K₂NiI₆ (P4/mnc)
functional: r2SCAN+rVV10
V/N: 35.7 Å³/atom

ThPt4Ge12 (Im-3)
functional: GGA-PBE
V/N: 19.4 Å³/atom

Cs2ThMoO6 (Fm-3m)
functional: HSE
V/N: 15.8 Å³/atom

CoO (P1)
functional: r2SCAN+U
V/N: 9.7 Å³/atom
expt.: CoO (Fm-3m): volume 9.65 Å³/atom (diffraction)

BaAu₂O₄ (Cmmm)
functional: HSE
V/N: 17.8 Å³/atom
expt.: BaAu2O4 (I41/a): volume 15.14 Å³/atom (diffraction)

NaFeO₂ (I4̄2d)
functional: r²SCAN
V/N: 13.3 Å³/atom
expt.: NaFeO2 (Pna21): volume 13.60 Å³/atom (diffraction)

BeSiF₆ (Imm2)
functional: HSE
V/N: 11.5 Å³/atom

Ba₅Cu₂Sb₂Te₃ (R3̄m)
functional: r²SCAN
V/N: 36.1 Å³/atom

matlockite-type PbBrF
functional: GGA-PBE
V/N: 24.6 Å³/atom
expt.: volume 22.10 Å³/atom (diffraction)

RuOF₃ (Cc)
functional: HSE
V/N: 12.7 Å³/atom

Zr₃PdPt₂Sn₃ (P3m1)
functional: r²SCAN
V/N: 21.6 Å³/atom

wurtzite GaP (P6₃mc)
functional: r²SCAN
V/N: 20.2 Å³/atom
expt.: GaP (F-43m): volume 20.24 Å³/atom (diffraction)

Cs2NiAs2 (Cmcm)
functional: r²SCAN
V/N: 32.4 Å³/atom

MnF₄ (Pna2₁)
functional: r2SCAN+U
V/N: 11.4 Å³/atom

double perovskite Sr₂YRuO₆
functional: HSE
V/N: 13.6 Å³/atom

Sr₃Cu₂O₄I₂ (I4/mmm)
functional: r2SCAN+rVV10
V/N: 19.2 Å³/atom

SrB₂C₂ (P4/mbm)
functional: r²SCAN
V/N: 11.9 Å³/atom

Ge₂SeS (R3m)
functional: r2SCAN+rVV10
V/N: 21.7 Å³/atom

LuScO3 (Pnma)
functional: r²SCAN
V/N: 11.9 Å³/atom

SrMn₂P₂F (I4/mmm)
functional: r²SCAN
V/N: 18.7 Å³/atom

LiBaVO₄ (P6₃)
functional: GGA-PBE
V/N: 15.8 Å³/atom

VB3C (Pmn21), no spin
functional: r²SCAN
V/N: 7.4 Å³/atom

Li₃AlF₆ (R3̄)
functional: r²SCAN
V/N: 9.4 Å³/atom

Cr₃ReO₆F₂ (Cmmm)
functional: r²SCAN
V/N: 10.4 Å³/atom

H₂·H₂O (P4₁2₁2)
functional: r²SCAN
V/N: 7.3 Å³/atom

ZrCuB (Pmmm)
functional: r²SCAN
V/N: 12.8 Å³/atom

Po₂S (R3m)
functional: r2SCAN+rVV10
V/N: 31.6 Å³/atom

pyrite FeS₂ (Pa3̄)
functional: GGA-PBE
V/N: 13.2 Å³/atom
expt.: volume 13.24 Å³/atom (diffraction)

BaPb₂F₆ (P6̄)
functional: PBE0
V/N: 16.4 Å³/atom

LiCu2P (Cmcm)
functional: r²SCAN
V/N: 14.0 Å³/atom

ScP2 (P21/c)
functional: r²SCAN
V/N: 17.1 Å³/atom

BaMg₃ThN₄ (R3̄m)
functional: r²SCAN
V/N: 15.7 Å³/atom